Simulation summary

tetragonal Sr2OTe (#129) by HSEsol => theoretical lowest direct bandgap 1.96 eV, theoretical band gap including spin-orbit coupling 1.87 eV, density 4.39 g/cc, energy above the convex hull of competing phases 259 meV atom⁻¹
monoclinic ZrSnO4 (zirconium tin oxide) (#13) by HSE06+D3 => theoretical lowest direct bandgap 5.61 eV, density 6.38 g/cc, energy above the convex hull of competing phases 45 meV atom⁻¹
orthorhombic yttrium borate (#63) by DFT-HSE06 => theoretical lowest direct bandgap 7.12 eV
monoclinic Mg2Ta2O7 (magnesium tantalum oxide) (#12) by DFT-HSE06 => theoretical lowest direct bandgap 5.72 eV
hexagonal sodium peroxide (#189) by r²SCAN0 => theoretical lowest direct bandgap 5.68 eV, density 2.73 g/cc, energy above the convex hull of competing phases -85 meV atom⁻¹ [observed: density 2.6 g/cm³ (hexagonal)]
InCr3Re2Se8 (R-3m) by DFT-HSE06 => theoretical lowest direct bandgap 0.11 eV
weberite-type Na2Te2O7 by r²SCANh => theoretical lowest direct bandgap 2.60 eV, theoretical band gap including spin-orbit coupling 2.60 eV, density 5.07 g/cc, energy above the convex hull of competing phases -52 meV atom⁻¹
rhombohedral KGdTe2 (potassium gadolinium telluride) (#166) by DFT-HSE06 => theoretical lowest direct bandgap 2.00 eV, theoretical band gap including spin-orbit coupling 1.74 eV
tetragonal CuHg2BSe4 (#82) by DFT-HSE06 => theoretical lowest direct bandgap 0.76 eV, theoretical band gap including spin-orbit coupling 0.66 eV
rock-salt YN (Fm-3m) by DFT-r2SCAN => theoretical lowest direct bandgap 0.98 eV [observed: smallest direct gap 1.45 eV (powder, optical absorption edge)]
monoclinic Pb2TmSbO6 (#15) by r²SCANh (remark: 4f levels left out) => theoretical lowest direct bandgap 3.98 eV, theoretical band gap including spin-orbit coupling 3.75 eV
monoclinic rubidium tantalate by DFT-HSE06 => theoretical lowest direct bandgap 5.27 eV